{"formula": "La2FeCoSi2", "sg": "P-4m2", "xc": "LDA", "remark": "doubtful: it includes the strain energy of another functional's geometry", "ΔH_f [eV/atom]": -0.71}
{"formula": "Ti3AlGe", "sg": "Pm-3m", "xc": "r2SCAN+SOC", "remark": "doubtful: it includes the strain energy of another functional's geometry", "ΔH_f [eV/atom]": 0.25}
{"formula": "Ta5NbN6", "sg": "Cm", "xc": "SCAN", "remark": "doubtful: it includes the strain energy of another functional's geometry", "ΔH_f [eV/atom]": -1.32}
{"formula": "ordered Hg0.5Zn0.5Te", "sg": "P3m1", "xc": "PET-OMat-S+D3(BJ) (machine-learned potential)", "ΔH_f [eV/atom]": -0.21}
{"formula": "SrTiO3", "sg": "R3m", "measured": "SrTiO3 (cubic, Pm-3m): formation enthalpy -1684 kJ/mol", "xc": "r2SCAN", "ΔH_f [eV/atom]": -3.50}
{"formula": "RuAl5Cu", "sg": "P-6m2", "xc": "PBE", "ΔH_f [eV/atom]": -0.14}
{"formula": "Al2NP", "sg": "P3m1", "xc": "AM05", "ΔH_f [eV/atom]": -0.61}
{"formula": "Mn2Fe2Pt11Ge5", "sg": "R-3m", "xc": "PBE", "ΔH_f [eV/atom]": -0.18}
{"formula": "Al2SeS", "sg": "P21/m", "xc": "LDA", "ΔH_f [eV/atom]": -0.79}
{"formula": "ordered Ba0.5Sr0.5HfO3", "sg": "Pmm2", "xc": "PBEsol", "remark": "doubtful: it includes the strain energy of another functional's geometry", "ΔH_f [eV/atom]": -3.56}
{"formula": "Ga3PAsSb", "sg": "Imm2", "xc": "MACE-MPA-0 (machine-learned potential)", "ΔH_f [eV/atom]": -0.28}
{"formula": "ordered Cd0.2Mg0.8Se0.2Te0.8", "sg": "R-3m", "xc": "PBEsol", "ΔH_f [eV/atom]": -0.77}
{"formula": "marcasite-type FeSe2", "sg": "Pnnm", "measured": "formation enthalpy -108.7 kJ/mol (powder, 298.15 K, assessed thermochemical data)", "xc": "SevenNet-0 (machine-learned potential)", "ΔH_f [eV/atom]": -0.38}
{"formula": "ordered Sc0.5Al1.5YN3", "sg": "P3m1", "xc": "PBEsol", "ΔH_f [eV/atom]": -1.38}
{"formula": "Ru3NiSi8", "sg": "Cmmm", "xc": "PET-OMat-S (machine-learned potential)", "ΔH_f [eV/atom]": -0.32}
{"formula": "ErCrTaO6", "sg": "C2", "xc": "PBE+U", "ΔH_f [eV/atom]": -3.13}